Computed values

HSE03 predicts that the (110) surface of IrGe in Pnma (6.0 Å film) has a theoretical energy band gap of 0.00 eV. Experiment gives bulk IrGe (Pnma) a band gap of 0 eV (a metal, no gap).
GGA-PBEsol predicts that CdZnHg2STe3 in Amm2 has a theoretical energy band gap of 0.00 eV.
HSE06 hybrid DFT gives wolframite-type scandium tantalate a theoretical energy band gap of 5.75 eV.
r2SCAN meta-GGA predicts that the (11-20) surface of Pt2Cu3Al2 in R3m (6.9 Å film) has a theoretical energy band gap of 0.00 eV.
HSE06 hybrid DFT predicts that the (100) surface plane of In6P5As in C2 (6.3 Å thick film) has a theoretical energy band gap of 1.15 eV.
HSE06 hybrid DFT predicts that Cu2CdGeS2Se2 in Fmm2 has a theoretical energy band gap of 1.30 eV.
HSE06 hybrid DFT gives the (110) surface plane of PtPd8As2 in C2/m (3.8 Å thick film) a theoretical energy band gap of 0.00 eV.
HSE06 hybrid DFT predicts that ZnCd5Se3TeS2 in Pm has a theoretical energy band gap of 1.35 eV.
r2SCAN meta-GGA predicts that the (11-20) surface plane of YMn2Si in R3m (7.7 Å thick film) (remark: doubtful) has a theoretical energy band gap of 0.00 eV.
HSE03+SOC gives Tl5F3Br2 in C2/m a theoretical energy band gap of 2.54 eV.
HSEsol gives the (10-10) surface plane of barium hafnium sulfide in R-3c (8.1 Å thick film) a theoretical energy band gap of 2.76 eV.
GGA-PBEsol predicts that the (100) surface plane of beta-RbCrCl3 (12.0 Å thick film) (remark: not the ground state; doubtful: the cells may differ in a second way, such as a distortion that only some of them made, so their differences needn't come from the stated change) has a theoretical energy band gap of 0.22 eV.
GGA-PBEsol predicts that a (101)-oriented film of MnFe2Al3 (~8 Å thick ({310} of the parent cubic lattice), outermost Al replaced by Ga) has a theoretical energy band gap of 0.00 eV.
HSE06 hybrid DFT gives MgTm in Pm-3m a theoretical energy band gap of 0.00 eV.
rev-vdW-DF2 predicts that the (10-10) surface of BaAu5 in P6/mmm (4.0 Å film) has a theoretical energy band gap of 0.00 eV. Experiment gives bulk BaAu5 (P6/mmm) a band gap of 0 eV (a metal, no gap).
r2SCAN meta-GGA gives the (10-10) surface plane of Mg2Ir3Sb in P-3m1 (15.3 Å thick film) a theoretical energy band gap of 0.00 eV.
GW (G₀W₀@r2SCAN) gives the (110) surface plane of aluminum selenide in Imm2 (7.3 Å thick film) a theoretical energy band gap of 4.52 eV. Experiment gives bulk Al2Se3 (defect wurtzite, P63mc) a band gap of 3.1 eV (300 K).
GGA-PBEsol predicts that the (110) surface plane of PdAuIn2 in P4/mmm (7.0 Å thick film) has a theoretical energy band gap of 0.00 eV.
HSE06 hybrid DFT predicts that the (101) surface plane of PdNiCu4 in P4/mmm (10.2 Å thick film) has a theoretical energy band gap of 0.00 eV.
r2SCAN meta-GGA gives ScNbRuRh in F-43m a theoretical energy band gap of 0.00 eV.
GGA-PBEsol predicts that the (100) surface plane of BeZnGe2As4 in I-42m (11.1 Å thick film) has a theoretical energy band gap of 0.00 eV.
HSE06 hybrid DFT predicts that the (110) surface of VPd2Au2 in I4/mmm (3.9 Å film) has a theoretical energy band gap of 0.00 eV.
HSE06 hybrid DFT predicts that the (11-20) surface plane of In2Ga2P3As in P3m1 (8.0 Å thick film) has a theoretical energy band gap of 2.23 eV.
vdW-DF2 predicts that BeGeN2 in Pna21 has a theoretical energy band gap of 3.76 eV. When BeGeN2 (Pmc21) is measured, the band gap is 4.9 eV (powder, diffuse reflectance).
HSE06 hybrid DFT predicts that the (11-20) surface plane of WMoAl2N4 in P3m1 (4.5 Å thick film) has a theoretical energy band gap of 0.56 eV.
r2SCAN+D3(BJ) gives the (010) surface plane of Pd4Au3Sn2 in C2/m (4.1 Å thick film) a theoretical energy band gap of 0.00 eV.
M05 gives TaGaOBr4 in P1 a theoretical energy band gap of 3.07 eV.
GGA-PBEsol gives lanthanum tantalate in I41/a a theoretical energy band gap of 4.56 eV.
r2SCAN+SOC gives the (10-10) surface plane of Hf2NbC3 in P-3m1 (8.4 Å thick film) a theoretical energy band gap of 0.00 eV.
HSE12 gives RuCoCu in P-3m1 a theoretical energy band gap of 0.00 eV.
HSE06 hybrid DFT predicts that Ba3Hf2MnO9 in P-3m1 has a theoretical energy band gap of 3.61 eV.
HSE06 hybrid DFT predicts that the (010) surface plane of InAl2P3 in Cc (17.8 Å thick film) has a theoretical energy band gap of 1.96 eV.